* cooperite (PtS): DFT (r2SCAN) rigidity modulus 36 GPa, elastic modulus 99 GPa
* K3Ti3Bi5Te (space group P-6m2): r²SCAN+rVV10 (remark: the magnetic order is undecided) largest atom-resolved magnetic moment 0.08 μ_B, saturation magnetisation μ_0M_s 0.01 T, absolute value of the spin polarization at E$_{F}$ 3 %, ferromagnetic stabilization energy relative to the lowest competing magnetic order 0.0 meV per magnetic atom
* Ti$_{5}$B$_{12}$O$_{26}$ (space group C2): r²SCAN+U crystallographic density D$_{x}$ 3.68 g cm⁻³
* ZnAl3 (space group Pm-3m), (221) surface: DFT (r2SCAN) work function φ 4.1 eV
* PtO (space group P4$_{2}$/mmc): DFT (r2SCAN) mean atomic volume 13 A^3/atom; vs observed: volume 12.34 Å³/atom (diffraction)
* CsZr4O4(AsO4)3 (space group P-42m), (100) surface: DFT (r2SCAN) (remark: may be polar) surface energy σ 0.6 J m-2
* Ca$_{6}$FeN$_{5}$ (space group Pnma), (112) slab: DFT (r2SCAN) surface energy σ 0.8 J m-2
* LiGa$_{2}$AsS$_{2}$ (space group I$\bar{4}$m2): DFT (r2SCAN) net magnetization 0.0 μB per atom
* Lu2W3O12 (space group R-3c), (01-12) surface: DFT (r2SCAN) ionization energy 8.4 eV
* CaZn$_{3}$O$_{4}$ (space group Pmn2$_{1}$): r²SCAN, at 0 K, by one route spontaneous electric polarisation (P$_{s}$) 74.5 μC/cm2
* CsAu$_{3}$S$_{2}$ (space group P$\bar{3}$m1): DFT (r2SCAN) bulk modulus 12 GPa
* Ag$_{3}$GaAl$_{5}$ (space group P3m1): DFT (r2SCAN) mean atomic volume 16 A^3/atom
* Ta$_{9}$WRe$_{3}$Ru$_{2}$ (space group I4mm): DFT (r2SCAN) formation energy per atom -0.4 eV atom⁻¹
* MgAs$_{2}$P$_{2}$ (space group P4$_{1}$2$_{1}$2): hybrid DFT (HSE06) computed minimum direct band gap 1.97 eV
* Ca2TiNbO6 (space group R-3): r²SCAN+rVV10 net magnetization 0.0 μB per atom
* ruarsite (RuAsS) (space group P2$_{1}$/c), (010) slab: DFT (r2SCAN) surface energy σ 1.3 J m-2
* Na$_{3}$NbO$_{4}$ (space group P2/c): DD-RSH-CAM with spin-orbit coupling computed band-gap energy 7.5 eV
* SeO$_{2}$ (space group Pna2$_{1}$), (210) slab: r²SCAN+rVV10 surface energy σ 0.4 J m-2
* MoBO3 (space group R-3c): r²SCANh formation energy per atom -2.2 eV atom⁻¹
* Mg$_{2}$VO$_{3}$ (space group P$\bar{3}$m1), temperature: 300: Boltzmann equation in r²SCAN+U mean relative phonon linewidth at room temperature (BTE, r2SCAN+U) 0.61 %, relative contribution of phonon coherences to the lattice thermal conductivity at room temperature (BTE, r2SCAN+U) 0.81 %
* LaMgSb$_{2}$ (space group Pbcm): optB86b-vdW mean atomic volume 28 A^3/atom
* Ba$_{2}$In$_{2}$O$_{4}$(O$_{2}$) (space group Amm2): DFT (r2SCAN) bulk modulus 107 GPa
* MgZnP$_{2}$S$_{6}$ (space group P$\bar{3}$1c), (0001) slab: r²SCAN+rVV10 surface energy σ 0.1 J m-2
* LiHoSe$_{2}$ (space group R$\bar{3}$m), carriers: electrons: full matrix elements in PBEsol, on HSE06's bands electron mobility μ$_{e}$ (full matrix elements) 78 cm²/(V s)